Crystal, Space group, Case, measured, Functional, Remark, Result
Cu₂Co₃, "Fmmm, #69", at 5 GPa, -, SevenNet-0 (machine-learned potential), -, volume 11.0 Å³ per atom
ZrCoNiCu, "Pmmm, #47", -, -, r²SCAN, -, bulk modulus 177 GPa
Rb₂LaBiS₄, "P2/m, #10", -, -, PBEsol, -, formation energy -1.37 eV per atom
AgCuHgGeSe₄, "Ama2, #40", -1.2% uniaxial strain along [100], -, HSE06, -, density of states within about 0.4 eV of the Fermi level 0.256 states/eV per atom
CuV₂Se₄, "C2/m, #12", -, -, LDA, doubtful: it includes the strain energy of another functional's geometry, formation energy -0.59 eV per atom
Ni₂Cu₄Al₉, "P-3m1, #164", at 10 GPa, -, r²SCAN, -, density of states within about 0.4 eV of the Fermi level 0.203 states/eV per atom
MgCd₃SeTe₃, "P3m1, #156", -, -, M06-SX, -, volume 32.9 Å³ per atom
TaCo₂, "Fd-3m, #227", -, -, WC, -, net magnetic moment 0.18 μB per atom
Ba₄Fe, "Pm-3m, #221", -, -, MACE-MPA-0 (machine-learned potential), without LO-TO splitting, highest zone-center phonon frequency 80 cm⁻¹
PtNi₃SiGe, "P-6m2, #187", -, -, PET-OMat-S (machine-learned potential), -, elastic constant C11 216.3 GPa; elastic constant C12 278.0 GPa; elastic constant C13 117.6 GPa; elastic constant C33 228.8 GPa; elastic constant C44 16.42 GPa
Zn₅STe₄, "I-4, #82", -, -, DD-PBE0, -, calculated smallest direct gap 1.920 eV; median energy of the optical transitions 5.089 eV
SnGeSe₂, "Pmn2₁, #31", -, -, r²SCAN, -, hole mass (harmonic mean over directions) 0.279 m_e
PtAg₆, "R-3m, #166", at 10 GPa, -, GFN1-xTB (tight binding), -, volume 17.4 Å³ per atom
epsilon-dititanium nitride, "P4₂/mnm, #136", -, -, HSE06, -, density of states within about 0.2 eV of the Fermi level 0.349 states/eV per atom
Sc₅Co₄Pb, "P4/mmm, #123", -, -, PBEsol, -, net magnetic moment 0.04 μB per atom
Si₂C₃, "R3m, #160", at 2 GPa, -, PBEsol, -, density of states within about 0.2 eV of the Fermi level 0.104 states/eV per atom
GeSb₆S₁₀, "R-3m, #166", -1.5% biaxial strain in the (0001) plane, -, r2SCAN+rVV10, -, strain normal to the (0001) plane 1.367 %
Pd4Cu5, Immm, -, -, r²SCAN, -, bulk modulus 172 GPa
SrTiNiAs₂, "F222, #22", -, -, BEEF-vdW, doubtful: it includes the strain energy of another functional's geometry, formation energy -0.80 eV per atom
Hg₂Ge₂PAs₃, "C2, #5", -1% biaxial strain in the (001) plane, -, SG4, -, volume 23.9 Å³ per atom
Al₂PAs, "P-3m1, #164", -, -, HSE06, doubtful: it includes the strain energy of another functional's geometry, formation energy -0.37 eV per atom
rutile magnesium difluoride, -, -1% biaxial strain in the (001) plane, "unstrained MgF2 (rutile, P42/mnm): highest zone-centre phonon 511.2 cm⁻¹ (single crystal, 300 K, Raman spectroscopy)", r²SCAN, without LO-TO splitting, highest zone-center phonon frequency 539 cm⁻¹
MnGaGe, "P4/nmm, #129", -2% biaxial strain in the (001) plane, -, PBEsol, doubtful, energy relative to the unstrained cell 10.61 meV/atom
In3GaAs2Sb2, Pmm2, -0.5% uniaxial strain along [010], -, r²SCAN, -, longest distance from As to its first shell of neighbours 2.667 Å; mean transverse strain 0.129 %
SrMg2Ag2, I4/mmm, on the lattice of SrMg2Zn2, -, HSE06, -, bulk modulus 44 GPa
HgMg4Se2Te3, R3m, -0.8% uniaxial strain along [11-20], -, PBEsol, -, mean electron effective mass 0.11 electron masses
In₅P₄Sb, "I-4m2, #119", -, -, PBE0, -, calculated band gap 1.30 eV
Rh₃NiAl₆, "Amm2, #38", at 4 GPa, -, r²SCAN, -, density of states within about 0.2 eV of the Fermi level 0.427 states/eV per atom
Ga₄AlP₅, "I-4m2, #119", at 6 GPa, -, r²SCAN, -, onset of strong absorption (10 per μm) 3.424 eV; reflectance at 589 nm 28.07 %; refractive index at 589 nm 3.254; extinction coefficient at 589 nm 0.005; extinction coefficient at 193 nm 3.164
body-centered cubic strontium, -, -1.5% biaxial strain in the (111) plane, -, optB88-vdW, -, "density of states within about 0.2 eV of the Fermi level 1.019 states/eV per atom; mean Fermi velocity 3.144 10⁵ m/s; energy relative to the unstrained cell 2.483 meV/atom; mean in-plane stress, positive in tension -0.520 GPa"
VCo₃, "P6₃/mmc, #194", -, -, HSE06, -, density of states within about 0.4 eV of the Fermi level 0.340 states/eV per atom
Pb₂Cd₂SnS₅, "I4mm, #107", +0.5% biaxial strain in the (110) plane, -, PET-OMAD-S (machine-learned potential), -, "energy relative to the unstrained cell 0.446 meV/atom; mean in-plane stress, positive in tension 0.633 GPa"